{"formula": "α-Cs3Sb2Cl9", "sg": "P321", "case": "arsenic substitutional on antimony, substitution level 1/4", "xc": "HSE06", "calculated widest gap in the density of states around EF [eV]": 2.923, "calculated energy gap between occupied and unoccupied states [eV]": 2.923, "experiment": "undoped Cs3Sb2Cl9 (P321): band gap 2.96 eV (powder, diffuse reflectance)"}
{"formula": "Al1 As1 Ga1 N1", "sg": "R3m", "case": "(11-20)-oriented surface, 5.3 Å thick film", "xc": "PBE", "conduction band minimum below the vacuum level [eV]": 4.24}